Simulation summary

Within HSE, Ba3SrP2N6 (space group P-3m1) is found to have an optical dielectric constant of 4.19, a refraction index of 2.05, a birefringence of 0.231, a reflectance R (hν < E_g) of 0.118 and an electronic contribution to the polarizability of 28.6 Å³ per formula unit.
AgCuF3 (space group P-1, triclinic) was studied in r2SCAN and HSE06, where its optical dielectric constant equals 2.79, its ε_ion equals 5.01, its refraction index equals 1.67, its birefringence equals 0.036, its reflectance R (hν < E_g) equals 0.063 and its electronic contribution to the polarizability equals 5.55 Å³ per formula unit.
Within r2SCAN+U and HSE06, ZnNi2IrO6 (space group R3) is found to have an optical dielectric constant of 10.3, an ε_ion of 11.8, a refraction index of 3.21, a birefringence of 0.270, a reflectance R (hν < E_g) of 0.275 and an electronic contribution to the polarizability of 18.4 Å³ per formula unit.
NaZnSiO3(OH) (space group P2_12_12_1, orthorhombic) was studied in r²SCAN, where its optical dielectric constant equals 2.61, its ε_ion equals 4.31, its refraction index equals 1.62, its birefringence equals 0.028, its reflectance R (hν < E_g) equals 0.055 and its electronic contribution to the polarizability equals 7.67 Å³ per formula unit.
Within r²SCAN, alpha-beryllium monoxide is found to have an optical dielectric constant of 2.95, an ε_ion of 4.00, a refraction index of 1.72, a birefringence of 0.016, a reflectance R (hν < E_g) of 0.070 and an electronic contribution to the polarizability of 1.29 Å³ per formula unit. In experiments on it, the electronic permittivity is 2.95 (wurtzite), the refractive index is 1.724 (at 589 nm) and the size of the birefringence is 0.015 (bromellite, at 589 nm).
BaNd2ZnS5 (space group I4/mcm, tetragonal) was studied in r²SCAN, where its optical dielectric constant equals 6.43, its ε_ion equals 13.9, its refraction index equals 2.53, its birefringence equals 0.051, its reflectance R (hν < E_g) equals 0.189 and its electronic contribution to the polarizability equals 32.6 Å³ per formula unit.
Within r²SCAN, alpha-sodium azanide is found to have an optical dielectric constant of 2.41, an ε_ion of 2.62, a refraction index of 1.55, a birefringence of 0.126, a reflectance R (hν < E_g) of 0.047 and an electronic contribution to the polarizability of 3.43 Å³ per formula unit.
Within HSE, lanthanum zinc pentaborate (space group P2_1/c, monoclinic) is found to have an optical dielectric constant of 3.12, a refraction index of 1.77, a birefringence of 0.042, a reflectance R (hν < E_g) of 0.077 and an electronic contribution to the polarizability of 15.7 Å³ per formula unit.
pyrophanite (MnTiO3) (space group R-3) was studied in HSE, where its optical dielectric constant equals 5.04, its refraction index equals 2.25, its birefringence equals 0.173, its reflectance R (hν < E_g) equals 0.147 and its electronic contribution to the polarizability equals 7.48 Å³ per formula unit. Measurements on it find a refractive index of 2.481 (at 589 nm, middle principal value) and a size of the birefringence of 0.27 (pyrophanite, at 589 nm).
Within HSE, Sr4VMoO8 (space group C2/m, monoclinic) is found to have an optical dielectric constant of 5.22, a refraction index of 2.28, a birefringence of 0.473, a reflectance R (hν < E_g) of 0.153 and an electronic contribution to the polarizability of 26.9 Å³ per formula unit.
Sr2CaWO6 (space group Pmmn, orthorhombic) was studied in HSE, where its optical dielectric constant equals 3.74, its refraction index equals 1.93, its birefringence equals 0.036, its reflectance R (hν < E_g) equals 0.101 and its electronic contribution to the polarizability equals 16.2 Å³ per formula unit.
CaLa3Co2O8 (space group Cm, monoclinic) was studied in HSE, where its optical dielectric constant equals 5.54, its refraction index equals 2.35, its birefringence equals 0.312, its reflectance R (hν < E_g) equals 0.163 and its electronic contribution to the polarizability equals 26.6 Å³ per formula unit.
Within HSE, MgBeSi2P4 (space group I-4, tetragonal) is found to have an optical dielectric constant of 7.99, a refraction index of 2.83, a birefringence of 0.040, a reflectance R (hν < E_g) of 0.228 and an electronic contribution to the polarizability of 25.1 Å³ per formula unit.
Within r2SCAN+U, BiCoSeO6 (space group P-31c) is found to have an optical dielectric constant of 5.85, an ε_ion of 20.3, a refraction index of 2.42, a birefringence of 0.073, a reflectance R (hν < E_g) of 0.172 and an electronic contribution to the polarizability of 15.4 Å³ per formula unit.
Within r²SCAN, CsPrMo2O8 (space group Pccm, orthorhombic) is found to have an optical dielectric constant of 3.37, an ε_ion of 6.17, a refraction index of 1.84, a birefringence of 0.065, a reflectance R (hν < E_g) of 0.087 and an electronic contribution to the polarizability of 21.8 Å³ per formula unit.
Within HSE, KNaSO4 (space group P3m1, trigonal) is found to have an optical dielectric constant of 2.22, a refraction index of 1.49, a birefringence of 0.007, a reflectance R (hν < E_g) of 0.039 and an electronic contribution to the polarizability of 6.66 Å³ per formula unit. Experiment gives it a refractive index of 1.49 (powder, at 589 nm, in the basal plane, grain immersion).
Within HSE, SmEr3S6 (space group P2_1/m, monoclinic) is found to have an optical dielectric constant of 6.06, a refraction index of 2.46, a birefringence of 0.040, a reflectance R (hν < E_g) of 0.178 and an electronic contribution to the polarizability of 34.3 Å³ per formula unit.
Within HSE, Sc2V3O8 (space group P-1, triclinic) is found to have an optical dielectric constant of 6.78, a refraction index of 2.60, a birefringence of 1.190, a reflectance R (hν < E_g) of 0.198 and an electronic contribution to the polarizability of 22.3 Å³ per formula unit.
Within HSE, tellurium(VI) oxide (space group P6_322, hexagonal) is found to have an optical dielectric constant of 4.52, a refraction index of 2.13, a birefringence of 0.050, a reflectance R (hν < E_g) of 0.130 and an electronic contribution to the polarizability of 5.65 Å³ per formula unit.
Within r²SCAN, KSmHP3O10 (space group P-1, triclinic) is found to have an optical dielectric constant of 2.55, an ε_ion of 4.40, a refraction index of 1.60, a birefringence of 0.040, a reflectance R (hν < E_g) of 0.053 and an electronic contribution to the polarizability of 17.2 Å³ per formula unit.
Within r2SCAN and r2SCAN+rVV10, SrGe2S5 (space group Fd-3m) (remark: has imaginary modes) is found to have an optical dielectric constant of 4.87, a refraction index of 2.21, a birefringence of 0.000, a reflectance R (hν < E_g) of 0.142, an electronic contribution to the polarizability of 26.5 Å³ per formula unit and a max. polar LO freq. of 459 cm^-1.
Within r²SCAN, Na2Al2O(BO3)2 (space group P-31c, trigonal) (remark: has imaginary modes) is found to have an optical dielectric constant of 2.39, a refraction index of 1.55, a birefringence of 0.078, a reflectance R (hν < E_g) of 0.046, an electronic contribution to the polarizability of 11.6 Å³ per formula unit and a max. polar LO freq. of 1413 cm^-1.
Within r²SCAN, double perovskite Sr2YSbO6 is found to have an optical dielectric constant of 3.70, an ε_ion of 12.9, a refraction index of 1.92, a birefringence of 0.009, a reflectance R (hν < E_g) of 0.100 and an electronic contribution to the polarizability of 15.9 Å³ per formula unit.
VFe4AlSi2 (space group R-3m, rhombohedral) was studied in HSE, where its optical dielectric constant equals 20.4, its refraction index equals 4.52, its birefringence equals 0.030, its reflectance R (hν < E_g) equals 0.407 and its electronic contribution to the polarizability equals 17.7 Å³ per formula unit.
half-Heusler ZrRhBi was studied in r²SCAN, where its optical dielectric constant equals 17.3, its ε_ion equals 6.85, its refraction index equals 4.16, its birefringence equals 0.000, its reflectance R (hν < E_g) equals 0.375 and its electronic contribution to the polarizability equals 13.2 Å³ per formula unit.
Within HSE, BaCuZn2F8 (space group P-1, triclinic) is found to have an optical dielectric constant of 2.21, a refraction index of 1.49, a birefringence of 0.065, a reflectance R (hν < E_g) of 0.038 and an electronic contribution to the polarizability of 11.9 Å³ per formula unit.
Within r²SCAN, BaZnTi2O6 (space group C2/c) is found to have an optical dielectric constant of 3.77, an ε_ion of 9.98, a refraction index of 1.94, a birefringence of 0.079, a reflectance R (hν < E_g) of 0.103 and an electronic contribution to the polarizability of 17.7 Å³ per formula unit.
silver(I) phosphate (space group C2/c, monoclinic) was studied in HSE, where its optical dielectric constant equals 3.84, its refraction index equals 1.96, its birefringence equals 0.019, its reflectance R (hν < E_g) equals 0.105 and its electronic contribution to the polarizability equals 12.8 Å³ per formula unit. As measured, Ag3PO4 (cubic H2_1, P-43n) has a refractive index of 1.975 (at 589 nm).
Within HSE, BaMgVF6 (space group P-31c, trigonal) is found to have an optical dielectric constant of 2.07, a refraction index of 1.44, a birefringence of 0.004, a reflectance R (hν < E_g) of 0.032 and an electronic contribution to the polarizability of 8.83 Å³ per formula unit.
Within HSE, Cs2NiO2 (space group I4/mmm) is found to have an optical dielectric constant of 3.05, a refraction index of 1.75, a birefringence of 0.168, a reflectance R (hν < E_g) of 0.074 and an electronic contribution to the polarizability of 12.3 Å³ per formula unit.
Within HSE, MgCoSiO4 (space group Pnma) is found to have an optical dielectric constant of 3.07, a refraction index of 1.75, a birefringence of 0.016, a reflectance R (hν < E_g) of 0.075 and an electronic contribution to the polarizability of 7.14 Å³ per formula unit.
ZnRuTaO6 (space group P4_2nm, tetragonal) was studied in r2SCAN and HSE06, where its optical dielectric constant equals 6.63, its ε_ion equals 27.6, its refraction index equals 2.57, its birefringence equals 0.086, its reflectance R (hν < E_g) equals 0.194 and its electronic contribution to the polarizability equals 15.5 Å³ per formula unit.